Simulation summary

Formula, Space group, Case, Theory, Remark, Average volume per atom [Å³/atom], measured
MnPd8, I4/mmm, spins alternating (110) planes, r²SCAN, -, 15, -
tetragonal LaSb, P4/mmm, -, BEEF-vdW, -, 32, LaSb (Fm-3m): volume = 33.93 Å³/atom (diffraction)
monoclinic In2MgSe2Te2, C2, -, r²SCAN, -, 33, -
monoclinic CdZnSbN3, Cm, -, r²SCAN, -, 14, -
hexagonal InCuHf, P-62m, -, PET-OMat-S (machine-learned potential), -, 18, -
tetragonal Fe2YGeP, I4mm, under uniaxial strain of -1.2% in the [110] direction, PBEsol, -, 14, -
double perovskite UMgBa2O6, -, +1% biaxial strain parallel to (111), r2SCAN+SOC, -, 15, -
cubic Y4P3Bi, Pm-3m, under 0.5 GPa, LDA, -, 23, -
V3TaS2Se4Te2, P3m1, -, r2SCAN+D3(BJ), -, 21, -
C8H8OS2, P-1, +1.5% biaxial strain in the (001) plane, rVV10, -, 10, "unstrained C8H8OS2 (P-1): volume = 10.56 Å³/atom (123 K, diffraction)"
beta1-Ni3Si, -, +2% biaxial strain parallel to (110), MS-PBEl, -, 11, -
cubic CoTi, Pm-3m, under uniaxial strain of -3.6% in the [111] direction, MEAM (force field), -, 12, -
tetragonal NbZr2CrN4, I-4m2, magnetic moments reversed on every other (101) plane, PBEsol, -, 11, -
orthorhombic Co5Cu, Cmmm, -, HSE06, doubtful: the cell isn't fully relaxed, 12, -
orthorhombic InAu4Sb3, Cmmm, -, BEEF-vdW, -, 25, -
hexagonal PtPdGe, P63mc, -1.2% biaxial strain parallel to (0001), PBEsol, -, 16, -
rhombohedral Rh3VCa2, R-3m, -, SevenNet-0 (machine-learned potential), -, 18, -
orthorhombic Ti5Co6Nb, Cmmm, -, r²SCAN, -, 14, -
Ag2PdAuSn2, P4/nmm, -, PBEsol, -, 19, -
tetragonal Ga4Ni5Mn, P4/mmm, under 20 GPa, PBEsol, -, 11, -
cubic perovskite BiAlO3, -, -, PET-OMat-S (machine-learned potential), -, 11, -
monoclinic MoWNbSe6, Cm, -, r2SCAN+D3(BJ), -, 21, -
pyrochlore Sn2Bi2O7, Fd-3m, -, revTPSS, -, 14, -
rhombohedral AlGa4N2As3, R3m, -, CHGNet 0.3.0 (machine-learned potential), doubtful: it relaxed to a cell whose proportions differ from the given one's by over 8%, 18, -